We ran DFT-PBEsol on Ce1 Ni2 Si2 (I4/mmm) and found that its calculated density is 6.940 g/cc, its avg. NN distance rNN is 2.456 Å, its lattice parameter along the a axis is 3.991 Å, its lattice parameter c is 9.422 Å and its average of the 4 shortest interatomic distances from the Ni site is 2.303 Å. Experimentally, it has a = 4.036, c = 9.576 Å (polycrystal, Guinier powder X-ray diffraction).